Computed values

| formula | space group | method | mean atomic volume [Å3/atom] | measured |
|---|---|---|---|---|
| cubic sodium chlorate | - | B3LYP | 14.7 | volume 14.12 Å³/atom (diffraction) |
| rock-salt RbH | Fm-3m | r2SCAN+D3 | 26.3 | volume 27.50 Å³/atom (diffraction) |
| α-cesium chloride | - | HSE06+D3 | 33.7 | volume 35.04 Å³/atom (diffraction) |
| L21 VRu2Ge | - | DFT-PBEsol | 13.2 | - |
| Ce3Al | P63/mmc | AM05 | 24.6 | volume 29.27 Å³/atom (diffraction) |
| delafossite LaCuO2 | R-3m | optB88-vdW | 18.2 | volume 18.10 Å³/atom (diffraction) |
| tetragonal Fe2Ge3 | P-4c2, tetragonal | vdW-DF-cx | 13.3 | - |
| CsCl-type CuSc | - | revPBE+D3 | 16.1 | volume 17.26 Å³/atom (diffraction) |
| B2 AlPd | Pm-3m, cubic | PET-OMat (a learned potential that was trained on PBE), at its own relaxed structure and not DFT's | 14.6 | - |
| Th3N4 | R-3m | PBE0 | 16.8 | volume 16.94 Å³/atom (diffraction) |
| monoclinic rubidium carbonate | P21/c, monoclinic | PET-OMATPES (a learned potential that was trained on r2SCAN), at its own relaxed structure and not DFT's | 17.9 | volume 17.98 Å³/atom (diffraction) |
| tetragonal Hf3Ge2 | P4/mbm, tetragonal | PBE+D3 | 18.4 | - |